Calculated properties

With HSE, we obtain for MnBi2F12 (P1, #1) a theoretical direct gap Eg^dir of 2.98 eV and a theoretical band-gap energy (incl. SOC) of 2.92 eV. With HSE, we obtain for PuBr3·6H2O (P2/c, #13) a theoretical direct gap Eg^dir of 3.57 eV. With HSE, we obtain for β-magnesium sulfate a theoretical direct gap Eg^dir of 7.89 eV and a theoretical band-gap energy (incl. SOC) of 7.84 eV. Calculations on CuAgCsCl4 (P21/m, #11) with HSE yield a theoretical direct gap Eg^dir of 1.36 eV. With HSE, we obtain for KNaBa2B2O6 (C2/m, #12) a theoretical direct gap Eg^dir of 5.26 eV and a theoretical band-gap energy (incl. SOC) of 5.13 eV. Calculations on BaS3 (barium trisulfide) (P-421m, #113) with r2SCAN+rVV10 yield a theoretical direct gap Eg^dir of 1.76 eV. Measurements on BaS3 (P-421m) find an optical gap of 2.6 eV (give or take 0.1, at room temperature, from a Tauc plot of transmittance, on a polycrystalline film). Calculations on InZnYSe3 (Cmcm, #63) with HSE yield a theoretical direct gap Eg^dir of 2.19 eV and a theoretical band-gap energy (incl. SOC) of 2.16 eV. Calculations on Ac2CeCs3O6 (C2/m, #12) with r2SCAN+U yield a theoretical direct gap Eg^dir of 0.35 eV and a theoretical band-gap energy (incl. SOC) of 0.31 eV. With HSE, we obtain for MnAlPa2O8 (C2/m) a theoretical direct gap Eg^dir of 3.47 eV and a theoretical band-gap energy (incl. SOC) of 3.28 eV. With HSE, we obtain for BaSnP2O8 (C2/m, #12) a theoretical direct gap Eg^dir of 6.10 eV, a theoretical band-gap energy (incl. SOC) of 5.95 eV and a theoretical lowest direct bandgap including spin-orbit interaction of 6.10 eV. Experiment gives it an optical gap of 3.65 eV (UV absorption edge, UV-Vis absorption). With HSE, we obtain for Ni3(PO4)2 (nickel phosphate) (Cmce, #64) a theoretical direct gap Eg^dir of 5.08 eV. In the lab, Ni3(PO4)2 (P21/c) shows a band gap of 4.74 eV (powder, diffuse reflectance). With HSE, we obtain for Na6W6O25Se2 (C2, #5) a theoretical direct gap Eg^dir of 3.51 eV, a theoretical band-gap energy (incl. SOC) of 3.38 eV and a theoretical lowest direct bandgap including spin-orbit interaction of 3.39 eV. With HSE, we obtain for CeLi2KI6 (R3, #146) a theoretical direct gap Eg^dir of 4.17 eV. With HSE, we obtain for Cs5NaBr6 (C2/m) a theoretical direct gap Eg^dir of 5.36 eV, a theoretical band-gap energy (incl. SOC) of 5.19 eV and a theoretical lowest direct bandgap including spin-orbit interaction of 5.19 eV. With HSE, we obtain for LaAsOSe2 (P4/nmm, #129) a theoretical direct gap Eg^dir of 0.51 eV and a theoretical band-gap energy (incl. SOC) of 0.44 eV. Calculations on C11H14BrKN4O2Pt (C2/m, #12) with HSE yield a theoretical direct gap Eg^dir of 3.91 eV, a theoretical band-gap energy (incl. SOC) of 3.77 eV and a theoretical lowest direct bandgap including spin-orbit interaction of 3.81 eV. With HSE, we obtain for NaZnInCl6 (P-31c) a theoretical direct gap Eg^dir of 5.15 eV and a theoretical band-gap energy (incl. SOC) of 5.10 eV. With HSE, we obtain for Ba2B10O17 (P-1) a theoretical direct gap Eg^dir of 7.72 eV and a theoretical band-gap energy (incl. SOC) of 7.63 eV. Calculations on SnMgTeO6 (P321, #150) with r²SCAN yield a theoretical direct gap Eg^dir of 3.07 eV and a theoretical band-gap energy (incl. SOC) of 2.94 eV. Calculations on CrAgRbO4 (P31c, #159) with HSE yield a theoretical direct gap Eg^dir of 3.57 eV, a theoretical band-gap energy (incl. SOC) of 3.46 eV and a theoretical lowest direct bandgap including spin-orbit interaction of 3.46 eV. With r²SCAN, we obtain for Mg3BO5H2F (Pm, #6) a theoretical direct gap Eg^dir of 4.63 eV. With r²SCAN, we obtain for Li2AgRhCl6 (R3) a theoretical direct gap Eg^dir of 1.76 eV. Calculations on RhNa2F6 (P42/mnm, #136) with HSE yield a theoretical direct gap Eg^dir of 2.41 eV. Calculations on CuCaNaF6 (P-31c, #163) with HSE yield a theoretical direct gap Eg^dir of 4.29 eV.